Computed values

| formula | space group | system | method | remark | result | lab value |
|---|---|---|---|---|---|---|
| TiNbZn<sub>4</sub> | F-43m | neutral B interstitial defect, 24 atoms per supercell, pure elements as reference | optB88-vdW | doubtful: it includes the strain energy of another functional's geometry | formation energy 1.4 eV | - |
| MoSi2-type Ti<sub>2</sub>Pd | - | (101) surface, thickness t = 14.7 Å | DFT-HSE06 | - | density of states within about 0.2 eV of the Fermi level 0.626 states/eV per atom | - |
| MnNb<sub>2</sub>S<sub>6</sub> | - | neutral S vacancy (site 2 of 3) in a sheet, calculated in a cell of 27 atoms | DFT-PBEsol | not the ground state; doubtful | work function 5.6 eV | - |
| RuIr | P-6m2 | - | rev-vdW-DF2 | doubtful: it includes the strain energy of another functional's geometry | formation energy 0.0 eV per atom | - |
| Pd<sub>3</sub>AuCu | C2/c | (001) surface, thickness t = 6.7 Å | BLYP | doubtful: it includes the strain energy of another functional's geometry | surface energy 0.9 J/m² | - |
| MnFePtNi<sub>3</sub> | P4mm | - | DFT-PBEsol | - | elastic constant C13 177.2 GPa; elastic constant C33 254.4 GPa; elastic constant C44 118.0 GPa; largest spin moment on one atom 3.253 μB; Poisson's ratio (Hill average) 0.322; longitudinal speed of sound in a polycrystal 5.079 km/s | - |
| CoSeS | P2<sub>1</sub>3 | (001) surface, thickness t = 11.1 Å | DFT-PBEsol | - | work function 4.8 eV | - |
| TiSnPtS6 | R3 | - | HSEsol | - | computed smallest direct gap 1.759 eV; hole mass (harmonic mean over directions) 0.910 m_e | - |
| MnAu<sub>2</sub>Al | P4/mmm | neutral antisite Mn on the Al sublattice, 32 atoms per supercell, pure elements as reference | DFT-PBEsol | not the ground state | formation energy 1.0 eV | - |
| cubic perovskite BaNbO3 | Pm-3m | Ta substituting for Nb, 1 in 7 | PBEsol+DMFT | - | largest lasting moment of a d shell in the paramagnet 0.219 μB; largest instantaneous moment of a d shell 1.506 μB | - |
| ordered PbS<sub>0.2</sub>Se<sub>0.4</sub>Te<sub>0.4</sub> | I4mm | - | DFT-HSE06 | - | computed band gap 0.9 eV | - |
| Sr3SSe2 | P-3m1 | - | PET-OMat-S+D3(BJ) (machine-learned potential) | - | elastic constant C44 39.73 GPa; Poisson's ratio (Hill average) 0.229; longitudinal speed of sound in a polycrystal 4.471 km/s; transverse speed of sound in a polycrystal 2.652 km/s; elastic Debye temperature 284.6 K | - |
| Mn3Fe4 | I4mm | - | SevenNet-l3i5 (machine-learned potential) | - | volume 11 Å³ per atom | - |
| SnInS2Br | P21/m | sheet, 2 layers | SCAN | - | computed smallest direct gap 1.855 eV | - |
| YRuGa | P-6m2 | neutral antisite Ga on the Y sublattice, 36 atoms per supercell, pure elements as reference | DFT-HSE06 | doubtful: it includes the strain energy of another functional's geometry | formation energy 1.7 eV | - |
| CaZnIn | P-62m | (10-10) surface, 12.6 Å film | r2SCAN+rVV10 | - | work function 3.1 eV | - |
| RbF<sub>2</sub> | I4/mmm | Rb-site Cs, 1 out of 8 | DFT-HSE06 | doubtful: it includes the strain energy of another functional's geometry | substitution energy -0.3 eV | - |
| Ni3Sb2As2 | P21/c | Ag substituting for Ni (8-fold site), 1 in 12 | TM | - | density of states within about 0.4 eV of the Fermi level 0.518 states/eV per atom | - |
| chalcopyrite zinc tin arsenide | - | Sn-site Cu, 1 out of 10 | DFT-HSE06 | - | computed widest gap near the Fermi level 0.515 eV; computed gap between filled and empty levels 0.000 eV | undoped ZnSnAs2 (I-42d): band gap 0.7 eV (polycrystal, thermal gap from Arrhenius slope of high-temperature conductivity) |
| gamma-pentaniobium trisilicide | - | Si-site Bi, 1 out of 12 | DFT (LDA) | doubtful: it includes the strain energy of another functional's geometry | substitution energy 2.8 eV | - |
| Ca<sub>2</sub>MgS<sub>3</sub> | Immm | (010) surface, thickness t = 13.8 Å | DFT (LDA) | - | ionization potential 5.2 eV | - |
| YZnGa<sub>3</sub> | I4mm | (100) surface, thickness t = 8.3 Å | DFT (LDA) | doubtful: it includes the strain energy of another functional's geometry | surface energy 1.1 J/m² | - |
| ScSeS | C2/m | (001) surface, 15.1 Å film | DFT-r2SCAN | - | ionization potential 5.4 eV | - |
| Pb4SnS4Te | R3m | - | WC | doubtful: it includes the strain energy of another functional's geometry | formation energy -0.5 eV per atom | - |
| Bi<sub>5</sub>SbS<sub>2</sub>Te<sub>7</sub> | Cm | - | HSE06+D3(BJ) | doubtful: it includes the strain energy of another functional's geometry | formation energy -0.2 eV per atom | - |
| Pt<sub>4</sub>Bi<sub>3</sub>SbAs<sub>4</sub> | R3 | - | DFT (LDA) | - | density of states within about 0.4 eV of the Fermi level 0.208 states/eV per atom; energy of mixing from PtSbAs and PtBiAs in the P213 structure 5.011 meV/atom | - |
| Ba<sub>2</sub>ZnO<sub>3</sub> | C2/c | - | vdW-DF2 | doubtful: it includes the strain energy of another functional's geometry | formation energy -2.5 eV per atom | - |
| Ca4Co4B3C | I4mm | - | SevenNet-0 (machine-learned potential) | - | volume 17 Å³ per atom | - |
| BeZnTe2 | Pmc21 | (010) surface, 14.3 Å film | DFT-HSE06 | - | computed smallest direct gap 2.755 eV | - |
| Fr<sub>2</sub>CdSe<sub>2</sub> | Ibam | neutral Cd vacancy, calculated in a cell of 30 atoms | DD-PBE0 | - | computed widest gap near the Fermi level 1.792 eV; net spin moment of the cell 2 μB | - |
| EuHgPb | P6<sub>3</sub>mc | (10-10) surface, thickness t = 4.3 Å | PBEsol+SOC | - | work function 3.8 eV | - |
| TaMn<sub>3</sub>Ni<sub>12</sub> | P4/mmm | Ni-site Fe (site 3 of 5), 8.33% Fe doping | DFT-PBEsol | - | lattice constant a 3.541 Å; lattice constant c 14.15 Å; mean distance from the doped site to its 12 nearest neighbours 2.497 Å; change in volume per atom 0.042 % | - |